Calculated properties

| Formula | Symmetry | Theory | Shear modulus [GPa] | Young's modulus [GPa] | measured |
|---|---|---|---|---|---|
| TaReSi | Ima2 | r2SCAN meta-GGA | 124 | 324 | - |
| trigonal AlLaSi2 | P-3m1, no. 164 | r2SCAN meta-GGA | 42 | 107 | - |
| CuGa2AsS2 | I-4m2 | r2SCAN meta-GGA | 41 | 105 | - |
| CaAlSiO4(OH) | P212121 | r2SCAN meta-GGA | 93 | 230 | - |
| AuBe5-type Ni5Zr | - | r2SCAN meta-GGA | 98 | 251 | Ni5Zr (F-43m): Young's modulus = 250.2 GPa (polycrystal, film, nanoindentation) |
| orthorhombic Ni2MgO3 | Immm, no. 71 | r2SCAN meta-GGA | 113 | 286 | - |
| cristobalite-type GeO2 | P4_12_12, no. 92 | r2SCAN meta-GGA | 26 | 54 | GeO2 (amorphous): Young's modulus = 43.1 GPa; GeO2 (amorphous, vitreous): shear modulus = 18.1 GPa (298 K) |
| rhombohedral Ca2AsI | R-3m, no. 166 | r2SCAN meta-GGA | 22 | 53 | - |
| ErPdGa | Pnma | r2SCAN meta-GGA | 27 | 74 | - |
| D019 GaTi3 | - | r2SCAN meta-GGA | 59 | 154 | - |
| tetragonal Ga10NiLa2 | I4/mmm, no. 139 | r2SCAN meta-GGA | 44 | 112 | - |
| trigonal Mn2BaF6 | P-31m, no. 162 | r2SCAN+U | 18 | 50 | - |